Simulation summary

Formula; Symmetry; Functional; Remark; Result; experiment
NiAs-type magnesium selenide; P6₃/mmc; r²SCAN; -; "band gap pressure coefficient 18.4 meV/GPa; theoretical change in band gap per unit volumetric strain -1.21 eV; theoretical change in the smallest direct energy gap per unit volumetric strain -7.11 eV; K 66.0 GPa"; MgSe (Fm-3m): bulk modulus = 62.8 GPa (powder, energy-dispersive X-ray diffraction under pressure)
C26H36Cd2N2S6; P-1; HSE06; -; "theoretical E_g (direct) 3.57 eV; theoretical band gap in the presence of spin-orbit coupling 3.57 eV"; -
ErGa3; Pm-3m; r²SCAN; -; average volume per atom 18.6 Å³ per atom; volume = 18.67 Å³/atom (diffraction)
PbRhIO₆; P312; r²SCAN; -; "⟨q_Bader⟩(Pb) 1.59 e; ⟨q_Bader⟩(Rh) 1.45 e; ⟨q_Bader⟩(I) 3.41 e; ⟨q_Bader⟩(O) -1.08 e"; -
Sm5Ru2O12; C2/m; HSE06; 4f levels left out; theoretical E_g (direct) 2.13 eV; -
zinc indium oxide (Zn₃In₂O₆); P1; r²SCAN; -; K 144 GPa; -
Sr-Rh-Pd-Bi compound Sr₂RhPdBi₄; Amm2; r2SCAN+rVV10; -; "shortest Rh–Bi bond length 2.62 angstrom; shortest Pd–Bi bond length 2.66 angstrom; shortest Sr–Bi bond length 3.57 angstrom"; -
NaBa₃Nd₃Si₆O₂₀; Ama2; r²SCAN; -; c-axis hole mass m_h,c 5.1 m₀; -
La-Pd-Sn compound La₂Pd₅Sn₃; Ibam; r²SCAN; -; g(E_F) 0.68 per eV per atom; -
Ba3ZnGa2; Cmmm; r²SCAN; -; "zz component of the Zn electric-field-gradient tensor in its principal axis system 0.86 ×10²¹ V/m²; quadrupole asymmetry parameter for zinc 0.19; Zn quadrupolar coupling magnitude 2.54 MHz; max. NQR freq. (Zn) 0.756 MHz; zz component of the Ga electric-field-gradient tensor in its principal axis system 0.70 ×10²¹ V/m²; quadrupole asymmetry parameter for gallium 0.52"; -
barium silver indium selenide (BaAg₂InSe₄); I4̄2m; r2SCAN+rVV10; -; "shortest In–Se bond length 2.60 angstrom; shortest Ag–Se bond length 2.65 angstrom; shortest Ba–Se bond length 3.34 angstrom"; -
Ba-Mg-Sn compound Ba₃Mg₇Sn₄; C2/m; r²SCAN; -; N(E_F) including spin-orbit coupling 0.33 per eV per atom; -
uranium scandium antimonide (U₃ScSb₅); P6₃/mcm; r2SCAN+rVV10; -; "zz component of the Sc electric-field-gradient tensor in its principal axis system -0.63 ×10²¹ V/m²; quadrupole asymmetry parameter for scandium 0.00; Sc quadrupolar coupling magnitude 3.35 MHz; max. NQR freq. (Sc) 0.717 MHz"; -
Sc-Hf-Ru-Cu compound ScHfRuCu; P4mm; r²SCAN; -; "Sc 3d PDOS at E_F (states/eV/Sc atom) 0.53; Hf 5d PDOS at E_F (states/eV/Hf atom) 0.66; Ru 4d PDOS at E_F (states/eV/Ru atom) 0.25; Cu 3d PDOS at E_F (states/eV/Cu atom) 0.15"; -
Ag5Au6Zn; Cmmm; r²SCAN; -; "average Bader volume of Ag 15.8 Å^3; average Bader volume of Au 19.1 Å^3; average Bader volume of Zn 12.1 Å^3"; -
AgInGa2; P21/m; r²SCAN; -; "zz component of the Ag electric-field-gradient tensor in its principal axis system 1.06 ×10²¹ V/m²; quadrupole asymmetry parameter for silver 0.55; zz component of the In electric-field-gradient tensor in its principal axis system -10.8 ×10²¹ V/m²; quadrupole asymmetry parameter for indium 0.79; In quadrupolar coupling magnitude 201 MHz; max. NQR freq. (In) 31.7 MHz"; -
Ba-Pd-In compound Ba₂Pd₇In₁₂; P6̄; r²SCAN; -; resistivity–mean free path product along the worst axis 45.8 ×10⁻¹⁶ Ω m²; -
manganese niobium oxide (MnNb₄O₁₂); P1; r2SCAN+U; -; "C24 20.0 GPa; C25 -1.1 GPa; C26 -3.3 GPa; C34 11.7 GPa; C35 8.4 GPa; C36 1.9 GPa"; -
Ca-Ru-Al compound CaRuAl₁₁; C2/m; r²SCAN; -; "ε″ (interband, 3 eV) 18; ε″ (interband, 5 eV) 5.5"; -
Mg3V4(PO4)6; P-1; r2SCAN+U; -; average volume per atom 11.0 Å³ per atom; -
RbBiSn2Cl8; P-1; r2SCAN+rVV10; -; "n(Rb 4p) per atom summed over filled states 6.0; DOS-weighted average of E − E_VBM over occupied Rb 4p states -9.46 eV; n(Bi 6s) per atom summed over filled states 2.0; DOS-weighted average of E − E_VBM over occupied Bi 6s states -9.62 eV; n(Bi 6p) per atom summed over filled states 1.8; n(Sn 5s) per atom summed over filled states 1.9"; -
rubidium potassium uranium sulfide (Rb₃K₂US₆); C2/m; r2SCAN+rVV10; -; "U-site μ_spin magnitude (incl. SOC) 0.17 μB; S-site μ_spin magnitude (incl. SOC) 0.14 μB; total spin moment (SOC included) 1.00 μB per formula unit"; -
Ti-Nb-Mo compound Ti₃Nb₂Mo; P2₁/m; r²SCAN; -; "ε″ (interband, 3 eV) 19; ε″ (interband, 5 eV) 11"; -
scandium iridium boride (ScIr₄B); P6/mmm; r²SCAN; -; "ε″ (interband, 0.5 eV) 86; ε″ (interband, 0.75 eV) 62; ε″ (interband, 1 eV) 54; ε″ (interband, 1.25 eV) 51; ε″ (interband, 1.5 eV) 43; ε″ (interband, 2 eV) 29"; -
CaNiIr; Imma; r²SCAN; -; "magnetic moment on the nickel atom 0.15 μB; magnetic moment on the iridium atom 0.09 μB"; -
Sr₂Am(PO₄)₂; R3̄m; r²SCAN; -; "shortest P–O bond length 1.53 angstrom; shortest Sr–O bond length 2.46 angstrom; shortest Am–O bond length 2.61 angstrom"; -
YB2C2; I4/mcm; r²SCAN; -; average interband ε₂ between 800 and 2500 nm 0.71; -
holmium indium sulfide (Ho₃InS₆); Pnnm; r²SCAN; 4f levels left out; theoretical E_g (direct) 1.34 eV; -
Sc₄SnC₂Te; P6̄m2; r²SCAN; -; "average Bader volume of Sc 10.7 Å^3; average Bader volume of Sn 34.4 Å^3; average Bader volume of C 19.0 Å^3; average Bader volume of Te 30.8 Å^3"; -
Sc-Ni-Zn compound Sc₁₂Ni₆Zn; Im3̄; r²SCAN; -; compression modulus 79 GPa; -
Mg4ZnSn; R-3m; r²SCAN; -; "color coordinate L* 72; CIELAB a* -5; colour coordinate b* -20; C* value in CIELAB color space 21"; -
Sr-Pd-Bi compound SrPd₃Bi₂; C2/m; r²SCAN; -; average volume per atom 22.8 Å³ per atom; -